First-principles data

* F30O6S7 (space group R-3, #148): DFT-r2SCAN mean electronic dielectric constant ε∞ 2.173, mean long-wavelength refractive index 1.474, Δn (ne − no) 0.012
* CFe2ScV (space group P4/mmm, #123): DFT-PBEsol VRH shear modulus G 73.42 GPa, Hill-averaged Young's modulus 198.0 GPa, elastic constant C11 366.9 GPa, elastic constant C12 158.4 GPa, elastic constant C13 113.3 GPa, elastic constant C33 460.1 GPa
* Sn3Pb2Si (space group P3m1): DFT-r2SCAN ΔHf 0.19 eV per atom
* Li2CN2 (space group I4/mmm), -0.5% biaxial strain in the (001) plane: optB88-vdW atomic volume 11.8 Å^3/atom; vs expt.: unstrained Li2CN2 (I4/mmm): volume = 11.78 Å³/atom (diffraction)